First-principles data

formula  space group  system  method  remark  result  lab value
fluorite-type NbH2  Fm-3m  -  MACE-MPA-0 (machine-learned potential)  -  volume per atom 8 Å³/atom  volume = 7.92 Å³/atom (diffraction)
FePt4Ni3  P4mm  -  LDA  -  electronic density of states near the Fermi level (within about 0.2 eV) 1.281 states/eV per atom; spin polarization ratio near the Fermi energy -36.22 %; maximum local spin moment 2.913 μ_B  -
rock-salt HfN  Fm-3m  -  rVV10  -  electronic density of states near the Fermi level (within about 0.2 eV) 0.321 states/eV per atom; average band velocity magnitude at E_F 10.40 10⁵ m/s  -
LiOsO3  R-3c  ε_biax = +3% in the (10-10) plane, all other strains zero  GGA-PBEsol  -  electronic density of states near the Fermi level (within about 0.2 eV) 0.610 states/eV per atom; energy relative to the unstrained structure 21.77 meV/atom; average of the two in-plane principal stresses (tension taken as positive) 11.28 GPa  -
SnGeS2  -  2D slab, uniaxially strained in-plane by +1.5%, normal to a shortest lattice vector, remaining dimensions unchanged  rev-vdW-DF2  -  energy relative to the unstrained structure 0.352 meV/atom; 2D uniaxial stress σ (positive in tension) 0.541 N/m  -
InGa3Te4  P3m1  -  optB88-vdW  -  calculated energy gap 0.2 eV  -
wurtzite HgTe  P63mc  starting from the wurtzite structure  GGA-PBEsol  -  unit cell dimension a 4.602 Å; unit cell dimension c 7.552 Å; D_calc 7.867 g/cc; mean NN distance 2.821 Å; shortest Hg nearest-neighbor distance 2.821 Å  HgTe (F-43m): density = 8.08 g/cm³ (single crystal, 298 K)
CoVO4  Cmmm  +2% (100) biaxial strain  GGA-PBE  doubtful  energy relative to the unstrained structure 11.76 meV/atom  -